Calculated properties

SrLaNi2N2 (P-4m2) by DFT (r2SCAN) -> largest atomic magnetic moment 0.45 Bohr magnetons, μ0M 0.12 T, magnitude of the spin polarization at the Fermi level 81 %, energy of the lowest non-ferromagnetic order relative to the ferromagnetic state 3 meV per magnetic atom
ZrSb (Cmcm) by DFT (r2SCAN) (remark: the magnetic order is undecided) -> largest atomic magnetic moment 0.08 Bohr magnetons, μ0M 0.03 T, magnitude of the spin polarization at the Fermi level 28 %, energy of the lowest non-ferromagnetic order relative to the ferromagnetic state 1 meV per magnetic atom
CoFe2Se4 (C2/m) by DFT (r2SCAN) -> largest atomic magnetic moment 2.90 Bohr magnetons, μ0M 0.00 T, magnitude of the spin polarization at the Fermi level 0.0 %
EuScSb (I4/mmm) by DFT (r2SCAN) -> largest atomic magnetic moment 6.98 Bohr magnetons, μ0M 1.10 T, magnitude of the spin polarization at the Fermi level 75 %, energy of the lowest non-ferromagnetic order relative to the ferromagnetic state 16 meV per magnetic atom
tetragonal WO(PO4) (No. 85) by DFT (r2SCAN) -> largest atomic magnetic moment 0.33 Bohr magnetons, μ0M 0.00 T, energy of the lowest non-ferromagnetic order relative to the ferromagnetic state -1 meV per magnetic atom
6R-TaSe2 by r²SCAN+rVV10 -> largest atomic magnetic moment 0.35 Bohr magnetons, μ0M 0.06 T, magnitude of the spin polarization at the Fermi level 26 %, energy of the lowest non-ferromagnetic order relative to the ferromagnetic state 5 meV per magnetic atom
tetragonal Gd-Y-Pt-In compound Gd3Y2Pt2In (No. 121) by DFT (r2SCAN) (remark: the magnetic order is undecided) -> largest atomic magnetic moment 7.22 Bohr magnetons, μ0M 0.45 T, magnitude of the spin polarization at the Fermi level 8 %, energy of the lowest non-ferromagnetic order relative to the ferromagnetic state 0.0 meV per magnetic atom
rhombohedral cesium palladium telluride (CsPd3Te2) (No. 166) by r²SCAN+rVV10 (remark: the magnetic order is undecided) -> largest atomic magnetic moment 0.05 Bohr magnetons, μ0M 0.01 T, magnitude of the spin polarization at the Fermi level 3 %, energy of the lowest non-ferromagnetic order relative to the ferromagnetic state 0.6 meV per magnetic atom
orthorhombic CmAl4 (No. 74) by DFT (r2SCAN) -> largest atomic magnetic moment 6.89 Bohr magnetons, μ0M 0.00 T, magnitude of the spin polarization at the Fermi level 0.0 %, energy of the lowest non-ferromagnetic order relative to the ferromagnetic state -57 meV per magnetic atom
orthorhombic sodium gadolinium oxide (Na5GdO4) (No. 59) by DFT (r2SCAN) (remark: the magnetic order is undecided) -> largest atomic magnetic moment 6.79 Bohr magnetons, μ0M 0.50 T, energy of the lowest non-ferromagnetic order relative to the ferromagnetic state 0.0 meV per magnetic atom
orthorhombic Er-Ru-Sn compound Er2Ru2Sn (No. 65) by DFT (r2SCAN) (remark: 4f moments left out; the magnetic order is undecided) -> largest atomic magnetic moment 0.33 Bohr magnetons, μ0M 0.00 T, magnitude of the spin polarization at the Fermi level 0.0 %, energy of the lowest non-ferromagnetic order relative to the ferromagnetic state -3 meV per magnetic atom
trigonal Ni-Pt-Al compound Ni2Pt6Al (No. 162) by DFT-PBE -> largest atomic magnetic moment 0.53 Bohr magnetons, μ0M 0.00 T, magnitude of the spin polarization at the Fermi level 0.0 %, energy of the lowest non-ferromagnetic order relative to the ferromagnetic state -0.6 meV per magnetic atom
hexagonal copper titanium nitride (CuTiN2) (No. 194) by DFT (r2SCAN) -> largest atomic magnetic moment 0.29 Bohr magnetons, μ0M 0.22 T, magnitude of the spin polarization at the Fermi level 83 %, energy of the lowest non-ferromagnetic order relative to the ferromagnetic state 30 meV per magnetic atom
ErFe2B2 (I4/mmm) by DFT-PBEsol (remark: 4f moments left out) -> largest atomic magnetic moment 0.68 Bohr magnetons, μ0M 0.00 T, magnitude of the spin polarization at the Fermi level 0.0 %, energy of the lowest non-ferromagnetic order relative to the ferromagnetic state -5 meV per magnetic atom
hexagonal zirconium titanium silicide (Zr3Ti2Si3) (No. 193) by DFT (r2SCAN) -> largest atomic magnetic moment 0.27 Bohr magnetons, μ0M 0.00 T, magnitude of the spin polarization at the Fermi level 0.0 %, energy of the lowest non-ferromagnetic order relative to the ferromagnetic state -5 meV per magnetic atom
orthorhombic niobium rhodium antimonide (NbRhSb) (No. 62) by r²SCAN+rVV10 -> largest atomic magnetic moment 0.44 Bohr magnetons, μ0M 0.00 T, magnitude of the spin polarization at the Fermi level 0.0 %, energy of the lowest non-ferromagnetic order relative to the ferromagnetic state -11 meV per magnetic atom
FeAsO4 (I-4) by r²SCAN+U -> largest atomic magnetic moment 3.84 Bohr magnetons, μ0M 0.00 T, energy of the lowest non-ferromagnetic order relative to the ferromagnetic state -11 meV per magnetic atom; vs observed: FeAsO4 (P21/c): ordered moment = 4.01 μB (for Fe, 4.2 K, time-of-flight neutron powder diffraction)
ThUNi2Sn2 (P-4m2) by DFT (r2SCAN) -> largest atomic magnetic moment 1.94 Bohr magnetons, μ0M 0.00 T, energy of the lowest non-ferromagnetic order relative to the ferromagnetic state -5 meV per magnetic atom
KBaFe2O6 (R-3m) by DFT (r2SCAN) -> largest atomic magnetic moment 3.73 Bohr magnetons, μ0M 0.00 T, energy of the lowest non-ferromagnetic order relative to the ferromagnetic state -37 meV per magnetic atom
orthorhombic Gd-Pd compound Gd3Pd (No. 62) by DFT (r2SCAN) -> largest atomic magnetic moment 7.31 Bohr magnetons, μ0M 2.41 T, magnitude of the spin polarization at the Fermi level 33 %, energy of the lowest non-ferromagnetic order relative to the ferromagnetic state 7 meV per magnetic atom
2H-TaS2 by r²SCAN+rVV10 -> largest atomic magnetic moment 0.32 Bohr magnetons, μ0M 0.00 T, energy of the lowest non-ferromagnetic order relative to the ferromagnetic state -30 meV per magnetic atom
BaFeO3 (R3m) by r²SCAN+U -> largest atomic magnetic moment 3.77 Bohr magnetons, μ0M 0.00 T, energy of the lowest non-ferromagnetic order relative to the ferromagnetic state -63.2 meV per magnetic atom; vs observed: BaFeO3 (cubic perovskite, Pm-3m): saturation moment per atom = 0.7 μB (powder, in a saturating field, magnetisation)
rhombohedral strontium plutonium nitride (SrPuN2) (No. 166) by DFT (r2SCAN) -> largest atomic magnetic moment 3.78 Bohr magnetons, μ0M 0.71 T, energy of the lowest non-ferromagnetic order relative to the ferromagnetic state 5 meV per magnetic atom
tetragonal Y-Sc-Ni compound YScNi (No. 127) by DFT (r2SCAN) (remark: the magnetic order is undecided) -> largest atomic magnetic moment 0.23 Bohr magnetons, μ0M 0.15 T, magnitude of the spin polarization at the Fermi level 19 %, energy of the lowest non-ferromagnetic order relative to the ferromagnetic state 4 meV per magnetic atom
triclinic CrBrClF (No. 2) by r²SCAN+rVV10 (remark: the magnetic order is undecided) -> largest atomic magnetic moment 2.43 Bohr magnetons, μ0M 0.42 T, energy of the lowest non-ferromagnetic order relative to the ferromagnetic state 0.0 meV per magnetic atom
tetragonal GdNiBC (No. 129) by DFT (r2SCAN) (remark: the magnetic order is undecided) -> largest atomic magnetic moment 6.92 Bohr magnetons, μ0M 1.67 T, magnitude of the spin polarization at the Fermi level 29 %, energy of the lowest non-ferromagnetic order relative to the ferromagnetic state 1 meV per magnetic atom
Pd3Ag (Pm-3m) by DFT (r2SCAN) (remark: the magnetic order is undecided) -> largest atomic magnetic moment 0.20 Bohr magnetons, μ0M 0.11 T, magnitude of the spin polarization at the Fermi level 15 %, energy of the lowest non-ferromagnetic order relative to the ferromagnetic state 1 meV per magnetic atom
Mg2MnSbO6 (P1) by r²SCAN+U -> largest atomic magnetic moment 3.36 Bohr magnetons, μ0M 0.00 T, energy of the lowest non-ferromagnetic order relative to the ferromagnetic state -1 meV per magnetic atom
monoclinic chromium chloride (CrCl2) (No. 12) by r²SCAN+rVV10 -> largest atomic magnetic moment 3.40 Bohr magnetons, μ0M 0.00 T, energy of the lowest non-ferromagnetic order relative to the ferromagnetic state -28 meV per magnetic atom; vs observed: CrCl2 (distorted rutile, Pnnm): ordered moment = 3.86 μB (for Cr)
cubic lead nickel fluoride (Pb3NiF4) (No. 215) by r²SCAN+U (remark: the magnetic order is undecided) -> largest atomic magnetic moment 0.11 Bohr magnetons, μ0M 0.01 T, magnitude of the spin polarization at the Fermi level 4 %, energy of the lowest non-ferromagnetic order relative to the ferromagnetic state 0.0 meV per magnetic atom
orthorhombic Np-Al compound NpAl4 (No. 74) by DFT (r2SCAN) -> largest atomic magnetic moment 3.63 Bohr magnetons, μ0M 0.00 T, magnitude of the spin polarization at the Fermi level 0.0 %
cubic Tb-Ni-Zn compound TbNi4Zn (No. 216) by DFT (r2SCAN) (remark: 4f moments left out) -> largest atomic magnetic moment 0.21 Bohr magnetons, μ0M 0.10 T, magnitude of the spin polarization at the Fermi level 22 %, energy of the lowest non-ferromagnetic order relative to the ferromagnetic state 6 meV per magnetic atom